[PBE] zinc-blende SiGe: mean atomic volume = 21.9 Å^3/atom
[PBE+D3(BJ)] GaAl3As3Sb (Cm): mh* (harmonic average over directions) = 0.190 mₑ
[PBEsol] HfZrO4 (No. 59): a-axis length = 3.576 angstrom, b = 3.576 angstrom, lattice constant c = 10.34 angstrom
[PW91] TaGe2Sb (11-20) (No. 160), 5.5-Å-thick slab: theoretical electronic band gap = 0.00 eV
[r2SCAN] Co3NiSi8 (No. 65), neutral missing silicon atom (next to 2 Co and 2 Ni), 24 atoms per supercell, pure elements as reference: E_form = 2.54 eV
[PBEsol] RuZr, (110) film, about 11 Å thick, with Co for the outermost Ru: avg. NN distance rNN = 2.677 angstrom, thickness between the outermost atoms = 9.114 angstrom, dNN between a substituted site and the rest of the film = 2.529 angstrom
[PBEsol] Ta2Si (1 0 1) (No. 140), 7.9-Å-thick slab (remark: doubtful: it includes the strain energy of another functional's geometry): γ_surf = 2.97 J m-2
[optB86b-vdW] C15 NbCo2, zirconium incorporated on the niobium sublattice, 1-in-8 replacement: average DOS within approximately ±0.4 eV of the Fermi level = 1.559 states/eV per atom, degree of spin polarisation around EF = -1.07 %, net magnetic moment of the simulation cell (spin only) = 0.706 μB, maximum spin magnetic moment on a single atom = 0.049 μB
[PET-OMat-S (machine-learned potential)] RhCo (P63/mmc): stiffness matrix element C44 = 82.80 GPa, Voigt-Reuss-Hill Poisson ratio ν_VRH = 0.195, longitudinal wave velocity of the polycrystalline aggregate = 5.045 km/s, transverse elastic wave velocity in the polycrystal = 3.107 km/s, Debye temperature from elastic constants = 437.1 K
[PBE] SiSn (P63mc), (10-10) surface, 7.4 Å film, hydrogen-capped: film thickness t between the outermost non-hydrogen atom centers = 4.856 angstrom, shortest distance between non-H atoms = 2.606 angstrom
[r2SCAN] ZrTiP2Cl2, 2D sheet: theoretical widest DOS gap near the Fermi level EF = 1.931 eV, theoretical E_gap (HOMO-LUMO) = 1.931 eV
[PBE] collapsed tetragonal CaFe2As2 (1 0 1), 7.3-Å-thick slab (remark: doubtful): work function φ = 4.56 eV; vs expt.: CaFe2As2 (122-type iron arsenide, I4/mmm): work function = 2.7 eV ((001) face, photoemission spectroscopy)
[PBE+D3(BJ)] Mo2S3Te (No. 1), selenium incorporated on the tellurium sublattice (site 1 of 2), 1-in-4 replacement: theoretical widest DOS gap near the Fermi level EF = 0.650 eV, theoretical E_gap (HOMO-LUMO) = 0.650 eV
[PBEsol] Li2TaSbO6 (11-20) (No. 148), 7.8-Å-thick slab: γ_surf = 1.52 J m-2
[r2SCAN] Zr5Te4 (No. 87): E_f = -0.97 eV per atom
[revPBE] In2GaAlSb4 (R3m), (11-20) surface, 6.8 Å film: electron affinity χ = 4.21 eV
[RPBE] GaAlBi2 (11-20) (No. 156), 6.7-Å-thick slab: IP = 4.36 eV
[SCAN] Nb (1 1 0) (No. 229), 9.2-Å-thick slab: work function φ = 4.59 eV; vs expt.: work function = 4.63 eV ((110) face)
[revTPSS] ZnGeS3 (No. 161) (remark: doubtful: it includes the strain energy of another functional's geometry): E_f = -0.30 eV per atom
[PBE] Li5Bi (R32), (10-10) surface, 9.1 Å film: work function φ = 2.94 eV
[HSE06@PBE] GeSiN2O (No. 1): theoretical widest DOS gap near the Fermi level EF = 5.346 eV, theoretical E_gap (HOMO-LUMO) = 5.346 eV
[PBE] ScGa3Al2N6 (No. 8), neutral missing nitrogen atom (site 1 of 6), 36 atoms per supercell, pure elements as reference: E_form = 4.33 eV
[revPBE+D3(BJ)] Ni3Sn-type Mg3Cd (10-10), 10.9-Å-thick slab: theoretical electronic band gap = 0.00 eV
[PBE] NbMo2 (No. 69): a-axis length = 3.201 angstrom, b = 4.559 angstrom, lattice constant c = 13.54 angstrom